polar orthorhombic (Pca21) ZrO2 with Y on 12.5% of the cation sites and compensating vacancies on 3.12% of the O sites, stress-free, one quasi-random Zr28Y4O62 cell; r²SCAN (remark: a more distorted form of the stress-free polar phase is lower); a-axis lattice constant 5.298 angstrom; lattice parameter b 5.112 angstrom; cell length c 5.166 angstrom
vacancy-compensated Ti-doped ZnO in the layered hexagonal phase, kept flat, with 2.08% Ti and 2.08% vacancies per cation site, unstressed, disorder represented by a single Zn$_{46}$TiO$_{48}$ quasirandom cell; GGA-PBEsol (remark: not checked against measurements); a-axis lattice constant 3.412 angstrom; cell length c 4.485 angstrom
w-Al$_{0.83}$Sc$_{0.17}$N:In with In at 8.33% of cation sites, unstressed, disorder represented by a single Al$_{36}$Sc$_{8}$In$_{4}$N$_{48}$ quasirandom cell; r²SCAN (remark: not checked against measurements); a-axis lattice constant 3.217 angstrom; cell length c 5.079 angstrom
GaN:Y (16.7 cat%), layered hexagonal structure with the layers fixed flat, lattice-matched in plane to wurtzite (0001), biaxially strained by -2%, one SQS supercell (Ga$_{40}$Y$_{8}$N$_{48}$); GGA-PBEsol (remark: not checked against measurements); a-axis lattice constant 3.222 angstrom; cell length c 5.671 angstrom
w-BeO:Zn with Zn at 33.3% of cation sites, unstressed, disorder represented by a single Be$_{32}$Zn$_{16}$O$_{48}$ quasirandom cell; HSE (remark: not checked against measurements); a-axis lattice constant 2.874 angstrom; cell length c 4.651 angstrom
polar orthorhombic (Pca21) HfO2 with La on 6.25% of the cation sites and compensating vacancies on 1.56% of the O sites, (111) film at -3% biaxial strain, one quasi-random Hf30La2O63 cell; r²SCAN (remark: not checked against measurements); a-axis lattice constant 5.216 angstrom; lattice parameter b 5.018 angstrom; cell length c 5.084 angstrom
w-Al$_{0.67}$Sc$_{0.33}$N:Y with Y at 8.33% of cation sites, (0001) film, -3% biaxial strain, one Al$_{28}$Sc$_{16}$Y$_{4}$N$_{48}$ SQS; r²SCAN (remark: not checked against measurements); a-axis lattice constant 3.229 angstrom; cell length c 5.220 angstrom
layered hexagonal (held flat) GaN with La on 8.33% of the cation sites, clamped to the wurtzite phase's (0001) plane at -2% biaxial strain, one quasi-random Ga44La4N48 cell; DFT-LDA (remark: not checked against measurements); a-axis lattice constant 3.158 angstrom; cell length c 5.753 angstrom
zincblende GaN with 6.25% Hf and 2.08% charge-compensating vacancies on the cation sublattice, unstressed, disorder represented by a single Ga$_{44}$Hf$_{3}$N$_{48}$ quasirandom cell; GGA-PBEsol (remark: not checked against measurements); a-axis lattice constant 4.527 angstrom
Zn+Hf co-substituted AlN in the zinc blende structure (cation site fractions: Zn 8.33%, Hf 8.33%), unstressed, disorder represented by a single Al$_{40}$Zn$_{4}$Hf$_{4}$N$_{48}$ quasirandom cell; r²SCAN (remark: not checked against measurements); a-axis lattice constant 4.436 angstrom
tetragonal HfH$_{2}$; GGA-PBEsol; cell parameter a 3.465 angstrom; cell length c 4.235 angstrom [expt.: a = 3.461, c = 4.395 Å (diffraction)]
Pca2₁ ZrO$_{2}$ with 12.5% Y on cation sites and 6.25% F on anion sites, unstressed, disorder represented by a single Zr$_{28}$Y$_{4}$O$_{60}$F$_{4}$ quasirandom cell; r2SCAN+rVV10 (remark: not checked against measurements); a-axis lattice constant 5.296 angstrom; lattice parameter b 5.101 angstrom; cell length c 5.137 angstrom
NaCl-type ZnO with 16.7% Na and 16.7% Al substitution on the cation sublattice, unstressed, disorder represented by a single Zn$_{32}$Na$_{8}$Al$_{8}$O$_{48}$ quasirandom cell; GGA-PBEsol (remark: not checked against measurements); a-axis lattice constant 4.263 angstrom
C/O co-substituted wurtzite-type Al$_{0.75}$Sc$_{0.25}$N with anion fractions x_C = 4.17% and x_O = 4.17%, unstressed, disorder represented by a single Al$_{36}$Sc$_{12}$C$_{2}$N$_{44}$O$_{2}$ quasirandom cell; r²SCAN (remark: not checked against measurements); a-axis lattice constant 3.239 angstrom; cell length c 4.964 angstrom
zinc blende Ga0.75Sc0.25N with Al on 8.33% of the cation sites, stress-free, one quasi-random Ga32Sc12Al4N48 cell; r2SCAN+rVV10; a-axis lattice constant 4.573 angstrom
Ruddlesden-Popper Sr2TiO4 with 2 La for Sr and 2 Na for Sr in 4 formula units, lowest arrangement found, stress-free, space group Cmm2, the ideal Ruddlesden-Popper cell's axes a ≤ b; DFT-LDA (remark: not checked against measurements); a-axis lattice constant 3.803 angstrom; b 3.805 angstrom; unit-cell dimension c 12.371 angstrom; V$_{cell}$/Z 89.52 Å3; average inter-octahedral bond angle at the shared anions 168.2 degrees